DFT results

rhombohedral RbRhS2 (R-3m) was studied in LDA, where its volume equals 19.9 Å³/atom.

Within r²SCAN, trigonal Al2PSb (P3m1) (at 2 GPa) is found to have a volume of 24.1 Å³/atom.

orthorhombic ScMoN3 (Ama2) ((100)-plane biaxial strain: +4.5%) was studied in rMS-RPBEl, where its volume equals 14.1 Å³/atom.

tetragonal BeMgSn2As4 (I-42m) was studied in BEEF-vdW, where its volume equals 25.8 Å³/atom.

monoclinic TiCr5 (C2/m) ((010)-plane biaxial strain: -2.4%) was studied in HSE06, where its volume equals 11.6 Å³/atom.

wurtzite boron nitride was studied in optB88-vdW, where its volume equals 6.1 Å³/atom. Experimentally, BN (F-43m) has a volume of 5.91 Å³/atom (diffraction).

Within rVV10, monoclinic gallium diiodide (GaI2) (C2/m) is found to have a volume of 40.6 Å³/atom. Experiment gives GaI2 (R3c) a volume of 39.97 Å³/atom (diffraction).

Cd3Hg2SSe4 (R3m) was studied in PBEsol, where its volume equals 27.7 Å³/atom.

CaLaZr2O6 (R32) was studied in HSE12s+SOC, where its volume equals 13.4 Å³/atom.

ferroelectric orthorhombic zirconia was studied in r²SCAN, where its volume equals 11.4 Å³/atom. Measurements on it find a volume of 11.28 Å³/atom (diffraction).

Within r²SCAN, Zn2TeSe (Cm) is found to have a volume of 30.0 Å³/atom.

Within WC, RbTaF6 (Fm-3m) (-1% uniaxial strain along [001]) is found to have a volume of 25.4 Å³/atom.

Within CHGNet 0.3.0 (machine-learned potential), L21 Co2MnSb (at 6 GPa) is found to have a volume of 13.1 Å³/atom.

Within r²SCAN, rhombohedral CaBi2ZrO6 (R3) is found to have a volume of 15.1 Å³/atom.

trigonal SiGe (P-3m1) ((0001)-plane biaxial strain: +0.75%) was studied in PBEsol, where its volume equals 21.5 Å³/atom.

Within HSE12s, orthorhombic Ag5Pt (Pmmm) is found to have a volume of 17.2 Å³/atom.

Within r²SCAN, rhombohedral Pb2BiI (R-3m) is found to have a volume of 37.6 Å³/atom.

Within PET-OMAD-S (machine-learned potential), orthorhombic HfNi5 (Cmmm) ((100)-plane biaxial strain: +1.5%) is found to have a volume of 11.9 Å³/atom.

monoclinic SnBrI3 (P21) (at 4 GPa) was studied in PET-OMAD-S+D3(BJ) (machine-learned potential), where its volume equals 31.3 Å³/atom.

Within mBEEF, orthorhombic scandium digermanide (ScGe2) (Cmcm) ((001)-plane biaxial strain: +2%) is found to have a volume of 18.8 Å³/atom.

Within r²SCAN+D3(BJ), trigonal TiSnS4 (P3m1) ((0001)-plane biaxial strain: -3%) is found to have a volume of 20.4 Å³/atom.

rhombohedral AuIrS2 (R-3m) was studied in HSE06, where its volume equals 19.2 Å³/atom.

hexagonal Sc5C3N (P63mc) was studied in r²SCAN, where its volume equals 15.6 Å³/atom.

Rb2NaAsCl6 (Fm-3m) was studied in PBEsol, where its volume equals 27.5 Å³/atom.

trigonal KLiHgF6 (P312) was studied in LDA, where its volume equals 14.8 Å³/atom.

scheelite-type yttrium orthovanadate (I41/a) was studied in LDA, where its volume equals 11.2 Å³/atom. In the lab, YVO4 (I41/amd) shows a volume of 13.28 Å³/atom (diffraction).

Within PBEsol, stannite Cu2HgGeTe4 (I-42m) is found to have a volume of 28.0 Å³/atom.

rhombohedral NiB4 (R-3m) ((0001)-plane biaxial strain: +1%) was studied in r²SCAN, where its volume equals 7.4 Å³/atom.

Within LDA, monoclinic Sr2Pd2Au2Si3Ge (C2) is found to have a volume of 18.7 Å³/atom.

Within SevenNet-0 (machine-learned potential), Li2RhSb (F-43m) is found to have a volume of 15.5 Å³/atom.

hexagonal Hf2CSi (P63/mmc) was studied in r²SCAN, where its volume equals 15.4 Å³/atom.

Zr3SSe5 (P3m1) (+1% biaxial strain in the (0001) plane) was studied in r²SCAN+D3(BJ), where its volume equals 25.5 Å³/atom.